Calculated properties

When RbICl [Cm] is calculated with HISS, the calculated smallest direct gap is 3.538 eV.

When GeF4 [I-43m] (at 4 GPa) is calculated with DD-RSH-CAM, the calculated smallest direct gap is 13.13 eV.

When scheelite-type ScVO4 (+2% biaxial strain in the (110) plane, other dimensions held) is calculated with r²SCAN, the calculated smallest direct gap is 2.714 eV. Experimentally, unstrained ScVO4 (I41/amd) has an optical gap of 3.49 eV (77 K, lowest band of the luminescence excitation spectrum).

When Ga6Se5S [P3m1] (at 3 GPa) is calculated with HISS, the calculated smallest direct gap is 2.301 eV.

When ZrSn2S3Se3 [P3m1] (+1.5% uniaxial strain along [11-20]) is calculated with sX-LDA, the calculated smallest direct gap is 1.658 eV, the energy relative to the unstrained cell is 1.995 meV/atom and the uniaxial stress, positive in tension is 1.752 GPa.

When Hg5Zn2S7 [I-4m2] is calculated with r2SCANh, the calculated smallest direct gap is 0.892 eV.

When BeCu2SiS4 [I-42m] (+3% biaxial strain in the (100) plane, other dimensions held) is calculated with HSE06, the calculated smallest direct gap is 2.643 eV.

We ran PBE0 on Al3Ga2As5 [Imm2] and found that its calculated smallest direct gap is 2.747 eV.

We ran r2SCANh+SOC on K2SiGeH6 [Pm] and found that its calculated smallest direct gap is 3.235 eV.

When Sr2InO3F [P4/nmm] is calculated with HSE06, the calculated smallest direct gap is 4.562 eV.

We ran HSE06 on B4 MgSe (+2.4% biaxial strain in the (10-10) plane) and found that its calculated smallest direct gap is 3.454 eV. Experiment gives unstrained MgSe (zinc blende, F-43m) a band gap of 4.05 eV (300 K).

When cubic perovskite CsYbCl3 is calculated with r2SCANh, the calculated smallest direct gap is 2.310 eV.

When LaNaO2 [R-3m] (on the lattice of LaCuO2) is calculated with OFR2, the calculated smallest direct gap is 1.703 eV.

When ZnS [P63mc] (+1% uniaxial strain along [1-100], other dimensions held) is calculated with LDA, the calculated smallest direct gap is 1.720 eV. In experiments on unstrained ZnS (β, F-43m), the band gap is 3.6 eV (0 K).

When Li2GaRhO4 [P2/m] (on the lattice of Li2InRhO4) is calculated with DD-r2SCANH, the calculated smallest direct gap is 4.012 eV.

We ran PBEsol on YAgSeS [P3m1] (+1% biaxial strain in the (0001) plane, other dimensions held) and found that its calculated smallest direct gap is 1.506 eV.